Simulation summary

## Ag2Ni3Sn2 (C2/m), +0.75% uniaxial strain along [010]
DFT-PBE results
electronic DOS in a window of about ±0.2 eV centered on the Fermi energy: 0.640 states/eV per atom
energy relative to the unstrained structure: 0.232 meV atom⁻¹
σ_uniaxial (tensile > 0): 0.510 GPa

## stannite-type Cu2MnSnS4
DFT (LDA) results
electronic DOS in a window of about ±0.2 eV centered on the Fermi energy: 0.174 states/eV per atom
spin polarization near the Fermi level: 20.93 %
maximum site-projected spin moment: 3.808 μ_B
lab value: ordered moment 4.28 μB (for Mn, at 2 K, by neutron diffraction, on a single crystal)